DFT results

* B20 RuGe (space group P213): HSE06 calculated energy band gap 0.62 eV; vs experiment: band gap 0.15 eV (B20 cubic, ceramic, electrical resistivity)
* Zr2VAs2 (space group I4/mmm): r2SCAN+rVV10 density 7.10 g/cm^3, E$_{hull}$ (compound itself excluded from the hull) 33 meV/atom, cohesive energy E$_c$ 5.71 eV per atom, density of states at the Fermi level 0.47 per eV per atom
* Zr2Tl2B (space group P-3m1): r2SCAN volume 21.1 Å³/atom
* rhombohedral TaAsSeS (space group R$\bar{3}$m): r2SCAN (remark: the magnetic order is undecided) magnetic moment 0.18 μB/atom
* CrB-type VB (space group Cmcm): r2SCAN+rVV10 formation energy from the elements -0.93 eV per atom; vs experiment: formation enthalpy -138.49 kJ/mol (298 K)
* NaAcTe2 (space group Fm-3m), (111) surface: r2SCAN+rVV10 ionization potential (IP) 4.49 eV
* rhombohedral RbZr$_4$N$_5$ (space group R$\bar{3}$m): r2SCAN+rVV10 magnetic moment 0.00 μB/atom
* rhombohedral BaAl$_3$ (space group R$\bar{3}$m): r2SCAN density 3.82 g/cm^3, E$_{hull}$ (compound itself excluded from the hull) 77 meV/atom, cohesive energy E$_c$ 3.42 eV per atom, density of states at the Fermi level 0.40 per eV per atom
* defect complex of a threefold-coordinated vacancy with adjacent tin and niobium impurities in HfO$_2$ at Δμ(O) = −2 eV: VASP (PBEsol, Makov-Payne) defect correlation energy U -0.190 eV, E$_B$ -0.154 eV
* −1.7% strained Pd(111) at 180 °C: RPBE ε$_d$ -1.79 eV, lowest second-layer exchange energy 0.00 eV
* hexagonal BaNiSi$_3$O$_9$ (space group P$\bar{6}$c2): r2SCAN calculated energy band gap 1.68 eV
* tetragonal BaCu$_2$O$_2$ (space group I4$_1$/amd): HSE06 calculated energy band gap 2.58 eV
* Cr3Si-type Nb$_3$Pt: r2SCAN formation energy from the elements -0.46 eV per atom
* Al2O3: the α-Al2O3(0001) surface with 2 Cl and 2 H added, structure 7719f1: our DFT code (PBEsol) E − E$_{start}$ -1.69 eV
* rhombohedral Zr$_9$Pb$_2$C$_8$ (0001) (space group R$\bar{3}$m): r2SCAN+rVV10 surface formation energy 0.39 J/m^2
* tetragonal LaIrZnSnSi (space group P4/nmm): r2SCAN density 8.77 g/cm^3, cohesive energy E$_c$ 4.88 eV per atom, density of states at the Fermi level 0.339 per eV per atom